Calculated properties

## La3CoO6 in Cmc21
r²SCAN results
largest spin moment on one atom: 2.910 μB

## Rb2NiBi2 in Cmcm
PBE results
largest spin moment on one atom: 0.080 μB

## MnS in I-4m2, biaxial ε_∥ = +2%, (001) plane
PBEsol results
largest spin moment on one atom: 3.789 μB
energy relative to the unstrained cell: 2.613 meV/atom
mean in-plane stress, positive in tension: 1.203 GPa
lab value: unstrained MnS (α, Fm-3m): ordered moment = 5 μB (for Mn, 4.2 K)

## Rb2MnCu3F10 in P-1
r²SCAN results
largest spin moment on one atom: 4.490 μB

## La2CoFeO6 in Fm-3m
PBEsol results
largest spin moment on one atom: 3.549 μB

## MnP-type FeAs in Pnma
vdW-DF-cx results
largest spin moment on one atom: 0.973 μB
lab value: ordered moment = 0.5 μB (MnP type, for Fe, double-helical magnetic order)

## MnZnS2 in Cm
PW91 results
largest spin moment on one atom: 4.307 μB

## MnI2 in P-3m1
r²SCAN results
remark: not the ground state
largest spin moment on one atom: 4.375 μB
lab value: ordered moment = 4.6 μB (CdI2 type, for Mn, helimagnetic phase)

## rutile VO2 in P4_2/mnm
HSE06 results
largest spin moment on one atom: 0.826 μB

## Sr2MnCu2O5 in Cmmm
PBE+U results
largest spin moment on one atom: 4.360 μB

## Li8CrO6 in R-3
PBEsol results
largest spin moment on one atom: 1.946 μB

## La2MoN2O2 in P-6m2
HSE06+D3(BJ) results
largest spin moment on one atom: 0.930 μB

## Lu2Mn3B2P4 in Cmmm
PBE results
largest spin moment on one atom: 2.450 μB

## 1T-Li2MnO2, +1.5% strain along the [0001] axis, no transverse cell relaxation
PBEsol results
largest spin moment on one atom: 4.421 μB
energy relative to the unstrained cell: 0.822 meV/atom
uniaxial stress, positive in tension: 2.530 GPa

## Ru2Co2Cu3Al7 in P4mm, under 3 GPa
PBE results
remark: doubtful
largest spin moment on one atom: 0.277 μB

## Rb2Fe2O3F2 in C2/m
PBE+U results
largest spin moment on one atom: 4.180 μB

## NiClI, sheet
PBEsol results
largest spin moment on one atom: 1.265 μB

## Li2MnV3O8 in P6_3mc, [1-100], [0001] shear strain component = +1.5%
SCAN results
largest spin moment on one atom: 4.171 μB

## NaTiSi2O6 pyroxene in C2/c
PBEsol results
largest spin moment on one atom: 0.857 μB

## SbFeSe3 in R3, +1.6% strain along the [11-20] axis, no transverse cell relaxation
PBEsol results
largest spin moment on one atom: 2.754 μB
energy relative to the unstrained cell: 1.239 meV/atom
uniaxial stress, positive in tension: 1.233 GPa

## Mg2Co3O5 in Imm2
TPSS results
remark: doubtful
largest spin moment on one atom: 2.369 μB

## Gd2Zn2O5 in C2/c
PBE+U results
largest spin moment on one atom: 6.840 μB

## Gd2O3 in P-4m2
HSEsol results
largest spin moment on one atom: 6.845 μB

## FeNiGe2O6 in C2/c
PBE+U results
largest spin moment on one atom: 3.750 μB

## Mn3NF12 in Im-3m
PBE+U results
largest spin moment on one atom: 3.920 μB

## YFe3Ga2 in P6/mmm
PBE results
largest spin moment on one atom: 2.050 μB

## Ta5Fe4P4 in I4/m
PBE results
largest spin moment on one atom: 0.610 μB

## Mg3FeF8 in Cmmm, [010], [100] shear strain component = +5.4%
PBEsol+U results
largest spin moment on one atom: 3.811 μB

## wolframite NiWO4, (100)-layered antiferromagnetic order
r²SCAN results
largest spin moment on one atom: 1.648 μB
energy relative to the ferromagnetic start: -16.39 meV per Ni atom
lab value: NiWO4 (P2/c): ordered moment = 2.25 μB (for Ni, by neutron diffraction, on a single crystal)

## TiReS2Se2 in P-6m2, biaxial ε_∥ = -2.25%, (0001) plane
PBE results
remark: doubtful
largest spin moment on one atom: 0.000 μB

## CoAl2O4 in Fd-3m, -3.6% strain along the [110] axis, no transverse cell relaxation
LDA results
largest spin moment on one atom: 2.410 μB
energy relative to the unstrained cell: 14.49 meV/atom
uniaxial stress, positive in tension: -13.79 GPa
lab value: unstrained CoAl2O4 (spinel, Fd-3m): ordered moment = 2.4 μB (powder, for Co, 1.6 K, zero-field 59Co NMR with measured hyperfine coupling)

## MnCo3PbGa3 in R3, +1% biaxial strain in the (0001) plane
PW91 results
largest spin moment on one atom: 3.073 μB